- cubic Cs₂LiSbI₆ (Fm3̄m, cubic): HSE06 hybrid DFT theoretical bandgap 2.3 eV
- tetragonal ZnBi₂TiO₆ (P4mm, tetragonal): HSE06 hybrid DFT theoretical bandgap 2.7 eV
- beta-silicon nitride, +1% biaxial strain parallel to (101̄0): HSE06@PBE theoretical bandgap 5.6 eV [experiment: unstrained Si3N4 (amorphous): band gap 5.0 eV (approximate value)]
- orthorhombic PbCd₄Se₅ (Imm2, orthorhombic): HSE06@PBE theoretical bandgap 1.7 eV
- cubic Ba₄HfZr₃O₁₂ (Im3̄m, cubic): DFT-LDA theoretical bandgap 3.2 eV
- Sc4AlN5 (Immm): LDA (VWN) (remark: doubtful: the gap is so narrow that the bands may be crossed or inverted) theoretical bandgap 0.1 eV
- MoN (P63/mmc), +2% biaxial strain in the (0001) plane: PW91 theoretical bandgap 0.0 eV [experiment: unstrained MoN (P63mc): band gap 0 eV (a metal, no gap)]
- trigonal Cd₄Hg₂SeS₅ (P3m1, trigonal), +4.5% biaxial strain parallel to (112̄0): revPBE+D3(BJ) theoretical bandgap 0.0 eV
- monoclinic ZrTiGe₂Si₂ (C2, monoclinic): BLYP theoretical bandgap 0.0 eV
- ZrNbCN (P4/mmm): vdW-DF-cx theoretical bandgap 0.0 eV
- layered LiCoO2 (R-3m): GW (G₀W₀@PBE) theoretical bandgap 2.0 eV
- Be2Cr (Fd-3m), at 9 GPa: HSE06 hybrid DFT theoretical bandgap 0.0 eV
- SrMg (Pm-3m), at 4 GPa: r²SCAN+D4 theoretical bandgap 0.0 eV
- GST124, two-dimensional (2D) nanosheet, uniaxially strained by +4% along a shortest lattice vector, transverse dimensions unchanged: HSE06 hybrid DFT (remark: doubtful: the step to a band edge, which was taken from another method's bands, may not hold here) theoretical bandgap 0.3 eV
- SiO2 (C2/c), +1.6% biaxial strain in the (010) plane, other dimensions held: HSE06 hybrid DFT theoretical bandgap 7.2 eV [experiment: unstrained SiO2 (amorphous, fused silica): band gap 8.9 eV]
- 4H-silicon carbide, starting from P63mc structure 1: TPSS theoretical bandgap 2.2 eV [experiment: band gap 3.26 eV (4H, indirect)]
- wurtzite aluminum antimonide, -2.25% biaxial strain parallel to (101̄0): DFT (PBEsol) theoretical bandgap 0.7 eV [experiment: unstrained AlSb (phase not stated): band gap 1.6 eV (indirect, approximate absorption edge, optical absorption)]
- tetragonal TlAlH₄ (I4/mcm, tetragonal), +4.5% biaxial strain parallel to (001): HSE06 hybrid DFT theoretical bandgap 1.0 eV
- rhombohedral NaY₂FeO₆ (R3̄, rhombohedral), +3% strain along the [0001] axis, no transverse cell relaxation: DFT-LDA theoretical bandgap 0.8 eV
- monoclinic Ta₂Nb₃TiC₆ (Pm, monoclinic), -2.4% strain applied along the [010] axis: r2SCAN meta-GGA theoretical bandgap 0.0 eV
- rhombohedral tungsten disulfide, -4.5% biaxial strain parallel to (0001): PBE+D3(BJ) theoretical bandgap 1.1 eV [experiment: unstrained WS2 (3R, R3m): optical gap 2.07 eV]
- hexagonal GST (P3̄m1, trigonal), -1% biaxial strain parallel to (0001): rev-vdW-DF2 theoretical bandgap 0.3 eV [experiment: unstrained Ge2Sb2Te5 (hexagonal, P-3m1): optical gap 0.5 eV]
- chalcopyrite copper aluminum diselenide (I4̄2d, tetragonal): PBE+D3(BJ) theoretical bandgap 1.0 eV [experiment: band gap 2.67 eV (295 K)]
- tetragonal BaCaTi₂O₆ (P4/mmm, tetragonal), P = 12 GPa: GLLB-SC theoretical bandgap 4.0 eV
- SnGe5N8 (Pm), -2.4% biaxial strain in the (001) plane: LAK theoretical bandgap 2.5 eV
- HfSnS4 (C2/m), -1.2% uniaxial strain along [001]: PBE+D3(BJ) theoretical bandgap 0.0 eV
- Tl3BiF6 (Fm-3m): PBE0 theoretical bandgap 3.5 eV
- orthorhombic GaAlAs₂ (Pmn2₁, orthorhombic): HSE06@PBE theoretical bandgap 1.7 eV
- rhombohedral GeSe (R3m): PW91 theoretical bandgap 0.5 eV [experiment: GeSe (orthorhombic, Pnma): band gap 1.16 eV]
- rhombohedral HZO (R3̄m, rhombohedral): r2SCAN meta-GGA theoretical bandgap 4.0 eV
- monoclinic Ta₃SbO₁₀ (Pm, monoclinic), -1.6% strain applied along the [100] axis: HSE06@PBE theoretical bandgap 3.6 eV
- monoclinic MgCdZn₂O₄ (Cm, monoclinic), +3% strain along the [010] axis, no transverse cell relaxation: PW91 theoretical bandgap 0.9 eV